First-principles data

| formula | symmetry | case | experiment | method | mean atomic volume [Å³/atom] |
|---|---|---|---|---|---|
| Ge1 I3 Tl1 | Cmcm | - | - | PET-MAD-S 1.6 (machine-learned potential) | 37 |
| Li2 Nb1 O6 Ta1 | R3 | biaxially strained by +1.6% in the (0001) plane | - | GGA-PBEsol | 11 |
| In2SbAlN4 | I-4 | - | - | SevenNet-l3i5 (machine-learned potential) | 15 |
| Ge1 O4 Ti1 | Cmmm | biaxially strained by +2% in the (100) plane | - | PET-MAD-S 1.6 (machine-learned potential) | 10 |
| Al2 In1 P3 | Pmm2 | biaxially strained by -1.2% in the (010) plane | - | GFN1-xTB (tight binding) | 23 |
| O4 V1 Zr1 | P4̄m2 | - | - | PET-OMat-S (machine-learned potential) | 11 |
| Br1 Nb1 P1 | P6̄m2 | - | - | PBE+D3(BJ) | 19 |
| Bi1 O6 Pb2 Ta1 | P4/mmm | - | - | GGA-PBE | 16 |
| S1 Sn2 Te1 | P4/mmm | - | - | PET-OMAD-S (machine-learned potential) | 28 |
| hafnium silicate | Cmmm | biaxially strained by +2.4% in the (100) plane | unstrained HfSiO4 (I41/amd): volume = 10.73 Å³/atom (diffraction) | PET-MAD-S 1.6 (machine-learned potential) | 10 |
| β-silicon nitride | - | ε_[0001] = +0.5%, uniaxial | unstrained Si3N4 (P63/m): volume = 10.40 Å³/atom (295 K, diffraction) | GGA-PBE | 11 |
| Al1 Ga1 Se3 | R32 | - | - | DFT-LDA | 20 |
| Mn1 Ni1 Pd1 Pt1 | Pmmm | - | - | GGA-PBE | 14 |
| γ-copper(I) iodide | F4̄3m | biaxially strained by -1% in the (111) plane | unstrained CuI (F-43m): volume = 29.08 Å³/atom (diffraction) | PET-MAD-S 1.6 (machine-learned potential) | 27 |
| strontium zirconate | Pnma | - | volume = 13.79 Å³/atom (diffraction) | r2SCAN meta-GGA | 14 |
| Co1 Ru1 Si4 | R3̄m | pressurized to 1.5 GPa | - | GGA-PBEsol | 14 |